Compound	Symmetry	observed	Functional	Incompressibility [GPa]
CuY	Pm-3m	bulk modulus = 70.1 GPa (single crystal, from measured single-crystal elastic constants)	r2SCAN+rVV10	77
CdNi6La12	Im-3	-	DFT-r2SCAN	39